Simulation summary

With PBEsol, we obtain for MgAgAs-type SnAuHo (+3% biaxial strain in the (001) plane) a volume of 25.6 Å³/atom. Experiment gives unstrained SnAuHo (F-43m) a volume of 24.22 Å³/atom (diffraction).

With PBEsol, we obtain for GaMg10As (#38) a volume of 21.1 Å³/atom.

With RPBE, we obtain for GeSn3C6 (Cm) a density of states within about 0.2 eV of the Fermi level of 0.236 states/eV per atom.

With PBEsol, we obtain for AgCuNi2 (#38) (remark: doubtful) a density of states within about 0.2 eV of the Fermi level of 1.056 states/eV per atom and a spin polarisation near the Fermi level of -23.99 %.